crystal	symmetry	case	theory	result	expt.
Ca₂ScO₃	Immm	-	MACE-MPA-0 (machine-learned potential)	ΔH_f -2.99 eV per atom	-
WVN	C2/m	-	HSE06	DOS within ~0.2 eV of E_F 0.363 states/eV per atom	-
α-quartz GeO2	P3121	+1.5% biaxial strain in the (0001) plane	r2SCAN	lowest zone-center optical phonon frequency (negative if imaginary) 115.7 cm⁻¹; relative permittivity ε_r (electronic contribution, averaged over directions) 2.911; long-wavelength refractive index n_∞ averaged over polarisation directions 1.706; birefringence Δn (n_e − n_o) 0.018	unstrained GeO2 (P42/mnm): electronic permittivity 4.1 (in the basal plane); unstrained GeO2 (hexagonal, P3121): size of the birefringence 0.04; unstrained GeO2 (quartz, P3121): refractive index 1.735
AgTl₄AlSe₈	P4̄2m	in the unit cell of AgIn₄AlSe₈	r2SCAN	calculated smallest direct gap 0.173 eV	-